Relaxed structures from a DFT study of Zn on Ti's site in BaTiO3 (R3m)

They can include metastable forms and reference structures, such as a clean host or a free molecule. Learned potentials proposed many of the starting structures, and made any amorphous part.

A periodic cell (Ba12O36Ti11Zn, charge -1, net moment 1 μB), relaxed in HSE06 with forces of up to 0.11 eV/Å left:
60
Lattice="-5.6797 6.5584 -4.6628 2.8399 8.198 4.6628 5.6797 6.5584 -4.6628" pbc="T T T"
Ba -0.015 9.83 -6.961
O 1.445 12.229 -7.011
O -2.844 9.77 -6.898
O 2.87 9.783 -6.881
O 1.47 17.266 -6.907
Zn -0.091 13.159 -5.798
Ba 0.045 6.569 -4.665
Ba 5.684 6.576 -4.652
Ba -2.832 11.47 -4.683
O -2.791 6.537 -4.572
O 2.83 6.509 -4.583
O 4.282 9.046 -4.587
Ba 2.847 11.459 -4.637
O 1.502 13.967 -4.56
O -1.391 9.026 -4.532
O 1.405 9.017 -4.54
O 0.004 11.374 -4.502
O 4.224 13.978 -4.549
O 2.836 16.391 -4.546
Ti 5.67 9.744 -3.565
Ti 0.028 9.818 -3.565
Ti 2.841 14.765 -3.609
Ba 0.003 13.104 -2.358
O 4.151 5.669 -2.341
Ba -2.838 8.227 -2.342
Ba 2.852 8.187 -2.326
O 5.675 8.329 -2.342
Ba 5.671 13.118 -2.341
O -1.447 5.757 -2.23
O 1.34 5.754 -2.237
O -0.012 8.152 -2.198
O -1.454 10.698 -2.162
O 1.453 10.659 -2.21
O 4.218 10.704 -2.249
O -2.84 13.095 -2.191
O 2.83 13.093 -2.228
O -1.385 15.585 -2.203
O 1.396 15.597 -2.23
O 4.294 15.609 -2.221
Ti -2.885 11.483 -1.262
Ti 0.01 16.388 -1.27
Ti 5.689 16.403 -1.279
Ti 0.013 6.512 -1.22
Ti 2.89 11.506 -1.244
Ba 0.006 9.839 -0.013
Ba 5.663 9.833 -0.021
O 1.4 2.5 0.072
O -0.018 4.949 0.068
O 1.432 7.394 0.112
O 2.829 9.795 0.124
O 1.401 12.308 0.086
O 4.238 12.275 0.071
O 7.06 12.284 0.07
O 4.176 7.416 0.153
O -1.403 12.394 0.222
Ti 2.82 8.201 1.077
Ti 0.104 13.157 1.061
Ti 5.766 13.153 1.097
Ba 2.872 11.474 2.327
O 1.396 9.025 2.451

A periodic cell (Ba12O36Ti11Zn, charge +2), relaxed in HSE06 with forces of up to 0.14 eV/Å left:
60
Lattice="-5.6797 6.5584 -4.6628 2.8399 8.198 4.6628 5.6797 6.5584 -4.6628" pbc="T T T"
Ba -0.03 9.854 -6.999
O 1.499 12.169 -6.962
O -2.855 9.766 -6.932
O 2.877 9.777 -6.88
Zn 0.195 13.229 -6.127
Ti 2.683 8.296 -5.817
Ba -5.658 6.549 -4.657
Ba -0.004 6.538 -4.641
O 2.804 6.52 -4.588
O 4.268 9.026 -4.58
O -1.324 9.148 -4.55
O 1.414 9.081 -4.603
Ba 2.827 11.506 -4.629
O 1.54 14.023 -4.552
O 4.274 13.996 -4.56
O 2.888 16.421 -4.594
O -2.8 6.529 -4.54
O -0.514 12.182 -4.485
O -1.168 13.331 -4.523
Ti 5.61 9.731 -3.577
Ti 2.866 14.779 -3.615
Ti 2.928 5.019 -3.528
Ti -0.008 9.645 -3.28
O 4.167 5.686 -2.392
Ba -2.842 8.192 -2.354
O 1.365 10.669 -2.351
Ba 2.842 8.192 -2.268
O 5.655 8.34 -2.316
O -1.394 10.686 -2.275
O 4.205 10.691 -2.281
O -2.756 13.105 -2.256
Ba 5.645 13.117 -2.309
O -1.352 15.536 -2.253
O 1.356 5.748 -2.248
O -1.373 5.768 -2.211
O 0.004 8.207 -2.238
O -4.179 10.717 -2.246
O 2.858 13.092 -2.235
O 1.416 15.622 -2.223
O 4.305 15.633 -2.211
Ba 0.108 13.146 -2.126
Ti -0.002 16.389 -1.305
Ti -0.024 6.388 -1.158
Ti -2.893 11.483 -1.228
Ti 2.947 11.559 -1.21
Ba 2.676 4.789 -0.022
Ba 5.691 9.867 -0.006
O 4.207 12.235 0.012
O 7.097 12.309 0.014
O 1.353 2.474 0.066
O -0.05 4.94 0.053
O 1.512 7.341 0.129
O 2.941 9.629 0.096
Ba -0.001 9.87 0.06
O -1.347 12.311 0.094
O 1.418 12.27 0.107
Ti -0.016 13.129 1.109
Ti 2.63 8.253 1.29
Ba 2.843 11.464 2.295
O 1.437 8.993 2.403

A periodic cell (Ba12O36Ti11Zn, charge +2, net moment 2 μB), relaxed in HSE06 with forces of up to 0.13 eV/Å left:
60
Lattice="-5.6797 6.5584 -4.6628 2.8399 8.198 4.6628 5.6797 6.5584 -4.6628" pbc="T T T"
O 1.557 12.153 -6.976
O -2.884 9.767 -6.925
O 2.873 9.757 -6.885
Zn 0.207 13.205 -6.184
Ti 2.685 8.294 -5.832
O 1.426 18.823 -4.675
O 2.784 6.507 -4.58
O 4.264 9.032 -4.575
O 1.387 9.091 -4.602
Ba 2.851 11.514 -4.639
O 1.556 14.038 -4.55
O 4.286 13.993 -4.567
O 2.898 16.421 -4.584
O -2.815 6.541 -4.545
O -1.315 9.212 -4.498
O -0.525 12.255 -4.521
O -1.169 13.429 -4.525
Ti 5.614 9.737 -3.562
Ti 2.877 14.792 -3.624
Ti 2.856 5.033 -3.484
Ti 0.129 9.65 -3.194
O 4.183 5.668 -2.435
O -1.354 10.563 -2.442
Ba 2.79 18.062 -2.359
O 1.392 5.73 -2.263
Ba -2.849 8.194 -2.318
O 5.662 8.345 -2.334
O -4.184 10.702 -2.258
O 1.405 10.66 -2.311
O 4.216 10.686 -2.271
Ba 5.631 13.111 -2.304
O -1.382 15.519 -2.261
O -1.343 5.781 -2.222
O 0.083 8.174 -2.215
Ba 2.899 8.168 -2.235
O -2.775 13.087 -2.242
O 2.862 13.083 -2.226
Ba 0.103 13.155 -2.156
O 4.294 15.626 -2.203
O 1.399 15.656 -2.152
Ti -0.096 16.381 -1.309
Ti -0.025 6.402 -1.153
Ti -2.981 11.539 -1.188
Ti 2.946 11.573 -1.179
Ba 2.68 4.837 -0.005
O -0.044 4.945 0.04
Ba 5.684 9.845 -0.003
O 4.221 12.234 0.025
O -1.344 12.289 0.048
Ba 2.825 14.715 0.018
Ba 8.498 14.745 0.004
O 1.37 2.468 0.055
O 1.508 7.332 0.135
O 2.931 9.623 0.111
Ba -0.004 9.875 0.078
O 1.435 12.259 0.09
Ti -0.051 13.134 1.082
Ti 2.609 8.239 1.294
Ba 2.816 11.47 2.296
O 1.413 8.984 2.413

A periodic cell (Ba12O36Ti11Zn, charge +1, net moment 1 μB), relaxed in HSE06 with forces of up to 0.11 eV/Å left:
60
Lattice="-5.6797 6.5584 -4.6628 2.8399 8.198 4.6628 5.6797 6.5584 -4.6628" pbc="T T T"
O 0.311 12.292 -7.024
O 2.809 9.796 -6.905
O -2.817 9.903 -6.86
O 1.606 12.249 -6.888
O 1.432 17.272 -6.858
Zn -0.08 13.398 -5.438
Ba -0.028 6.591 -4.653
O -2.866 6.509 -4.558
O 1.369 9.021 -4.575
O 4.239 9.046 -4.598
Ba 2.864 11.463 -4.604
O 4.205 13.956 -4.558
O -1.438 9.02 -4.533
O -0.073 11.4 -4.506
O 1.475 13.995 -4.484
O 2.829 16.364 -4.519
O 1.36 18.881 -4.468
O 2.866 6.49 -4.444
Ti -0.044 9.841 -3.601
Ti 2.863 14.741 -3.571
Ti 5.631 9.726 -3.531
Ba 5.649 13.101 -2.36
Ba -0.035 3.273 -2.282
O -1.401 5.726 -2.25
Ba -2.842 8.238 -2.315
Ba 2.763 8.23 -2.341
O 5.608 8.346 -2.31
O 4.176 10.706 -2.254
Ba -0.054 13.131 -2.318
Ba 2.795 17.871 -2.331
O 1.459 5.743 -2.209
O -0.024 8.127 -2.215
O -1.497 10.674 -2.196
O 1.414 10.659 -2.246
O -2.881 13.088 -2.185
O 2.805 13.09 -2.222
O 1.344 15.624 -2.184
O 4.274 15.572 -2.189
O -1.394 15.661 -2.223
Ti 2.783 11.464 -1.309
Ti 5.643 16.443 -1.255
Ti -0.026 6.488 -1.244
Ti -2.875 11.483 -1.241
Ti -0.031 16.42 -1.244
Ba -0.053 9.809 -0.04
Ba 5.652 9.857 -0.003
O 1.408 12.285 0.047
O 1.369 2.497 0.1
Ba 2.746 4.905 0.091
O -0.028 4.953 0.068
O 1.375 7.428 0.123
O 4.056 7.407 0.138
O 2.779 9.827 0.101
O -1.386 12.322 0.123
O 4.225 12.28 0.065
Ti 5.512 13.02 1.018
Ti 0.067 13.061 0.963
Ti 2.709 8.254 1.062
O 1.347 9.043 2.431
Ba 2.785 8.233 4.517

A periodic cell (Ba12O36Ti11Zn), relaxed in DD-RSH-CAM:
60
Lattice="-5.6797 6.5584 -4.6628 2.8399 8.198 4.6628 5.6797 6.5584 -4.6628" pbc="T T T"
Ba -0.011 9.849 -6.995
O 1.475 12.33 -6.997
O -2.825 9.764 -6.854
O 2.82 9.807 -6.912
Zn -0.043 12.951 -5.679
O 4.344 9.068 -4.71
Ba -2.79 11.488 -4.703
O -2.81 6.521 -4.566
O 2.832 6.508 -4.599
O -4.243 8.984 -4.56
Ba 2.783 11.495 -4.646
O 4.234 13.974 -4.564
O 2.855 16.372 -4.557
O -1.37 9.01 -4.523
O 1.407 9.011 -4.545
O 0.021 11.352 -4.488
O 1.499 14 -4.537
Ba 0.036 16.436 -4.53
Ti 5.718 9.884 -3.826
Ti 0.009 9.779 -3.565
Ti 2.863 14.777 -3.615
Ti -2.994 5.02 -3.492
O 4.169 5.711 -2.36
O 1.344 5.759 -2.253
Ba -2.825 8.22 -2.317
Ba 2.772 8.155 -2.333
O -4.116 10.737 -2.303
Ba -0.009 13.117 -2.328
Ba 5.683 13.119 -2.318
O -1.393 5.758 -2.233
O -0.023 8.165 -2.222
O 5.254 8.923 -2.204
O 4.563 10.209 -2.25
O 1.534 10.627 -2.187
O -1.41 10.688 -2.198
O 2.929 12.953 -2.232
O -2.818 13.123 -2.21
O -1.359 15.598 -2.197
O 1.42 15.576 -2.205
O 4.292 15.602 -2.232
Ti -0.025 6.538 -1.29
Ti -2.83 11.486 -1.303
Ti 5.676 16.414 -1.304
Ti 0.022 16.362 -1.247
Ti 2.678 11.559 -1.024
O -0.005 4.968 0.049
Ba -0.02 9.835 0
O 1.447 12.288 0.048
Ba 2.86 14.754 -0.017
O 1.46 7.401 0.101
O 4.188 7.404 0.146
O 2.847 9.813 0.122
O 4.272 12.242 0.06
O -1.367 12.346 0.108
O 7.065 12.307 0.074
Ti 2.829 8.177 1.055
Ti 5.771 13.173 1.09
Ba 2.859 11.477 2.27
O 1.359 9.032 2.423
Ba 2.816 8.174 4.625

A periodic cell (Ba12O36Ti11Zn, charge -2), relaxed in DD-RSH-CAM with forces of up to 0.14 eV/Å left:
60
Lattice="-5.6797 6.5584 -4.6628 2.8399 8.198 4.6628 5.6797 6.5584 -4.6628" pbc="T T T"
Ba 0.002 13.124 -9.289
Ba 0.001 9.882 -6.984
O 1.533 12.234 -7.011
O -2.844 9.768 -6.892
O 2.848 9.769 -6.891
O 1.476 17.264 -6.898
Zn 0.001 13.121 -5.867
Ba -2.825 11.475 -4.687
Ba 2.828 11.483 -4.669
O -2.824 6.521 -4.583
Ba 0.001 6.544 -4.648
O 2.827 6.515 -4.579
O 4.281 9.064 -4.585
O -1.391 9.01 -4.534
O 1.401 9.009 -4.536
O 0.007 11.358 -4.501
O 1.503 14.001 -4.515
O 4.225 13.984 -4.536
O 2.847 16.393 -4.542
Ti 0.011 9.803 -3.575
Ti 5.67 9.768 -3.563
Ti 2.844 14.778 -3.595
O 5.675 8.34 -2.354
O 4.15 5.668 -2.348
Ba -2.863 8.181 -2.334
Ba 2.866 8.196 -2.323
Ba 0.009 13.105 -2.347
Ba 5.675 13.098 -2.334
O -1.365 5.764 -2.223
O 1.368 5.762 -2.225
O 0.005 8.163 -2.197
O -1.462 10.667 -2.214
O 1.459 10.669 -2.207
O 4.213 10.712 -2.233
O -2.83 13.085 -2.199
O 2.835 13.098 -2.216
O -1.384 15.59 -2.197
O 1.393 15.613 -2.214
O 4.293 15.607 -2.21
Ti -2.838 11.476 -1.266
Ti 0.003 16.391 -1.267
Ti 5.678 16.394 -1.266
Ti 0.002 6.51 -1.236
Ti 2.841 11.525 -1.22
Ba 5.666 9.84 -0.034
Ba 0.016 9.851 -0.016
O 1.395 2.509 0.077
O -0.005 4.954 0.078
O 1.454 7.406 0.132
O 2.836 9.792 0.133
O -1.377 12.305 0.076
O 1.422 12.3 0.089
O 4.257 12.291 0.089
O 7.062 12.298 0.075
O 4.182 7.422 0.154
Ti 2.837 8.193 1.076
Ti -0.07 13.154 1.093
Ti 5.753 13.153 1.094
Ba 2.844 11.486 2.317
O 1.384 9.029 2.469

A periodic cell (Ba12O36Ti11Zn, charge -1, net moment 1 μB), relaxed in DD-RSH-CAM:
60
Lattice="-5.6797 6.5584 -4.6628 2.8399 8.198 4.6628 5.6797 6.5584 -4.6628" pbc="T T T"
Ba -0.012 9.826 -6.97
O 1.47 12.264 -6.963
O -2.84 9.765 -6.894
O 2.863 9.779 -6.883
O 1.476 17.269 -6.902
Zn -0.113 13.183 -5.778
Ba 0.043 6.564 -4.666
O -2.8 6.525 -4.573
O 2.833 6.501 -4.581
O 4.285 9.048 -4.587
Ba 2.85 11.457 -4.624
O -1.383 9.021 -4.532
O 1.404 9.012 -4.539
O 0.001 11.361 -4.496
O 1.506 13.982 -4.545
O 4.221 13.981 -4.545
O 2.839 16.386 -4.543
Ti 5.672 9.748 -3.569
Ti 0.027 9.813 -3.568
Ti 2.842 14.768 -3.607
O 4.156 5.661 -2.355
O 5.669 8.346 -2.353
Ba 0.003 13.102 -2.368
Ba -2.833 8.235 -2.344
Ba 2.844 8.187 -2.329
Ba 5.672 13.113 -2.346
O -1.456 5.756 -2.228
O 1.33 5.756 -2.231
O -0.016 8.143 -2.197
O -1.463 10.688 -2.175
O 1.459 10.662 -2.206
O 4.209 10.707 -2.247
O -2.839 13.092 -2.191
O 2.835 13.086 -2.223
O -1.378 15.59 -2.199
O 1.398 15.605 -2.223
O 4.304 15.611 -2.214
Ti -2.872 11.485 -1.266
Ti 0.012 16.387 -1.271
Ti 5.691 16.407 -1.279
Ti -0.005 6.507 -1.226
Ti 2.888 11.511 -1.243
Ba 0.004 0.017 0.002
Ba 2.843 4.911 -0.023
Ba 0.001 9.837 -0.024
Ba 5.664 9.837 -0.024
O 1.396 2.502 0.076
O -0.02 4.948 0.066
O 1.434 7.4 0.116
O 2.826 9.791 0.128
O 1.411 12.309 0.087
O 4.248 12.273 0.071
O 7.063 12.288 0.071
O 4.163 7.422 0.156
O -1.379 12.382 0.195
Ti 0.095 13.132 1.033
Ti 2.809 8.206 1.077
Ti 5.771 13.148 1.088
Ba 2.873 11.476 2.327
O 1.395 9.027 2.454
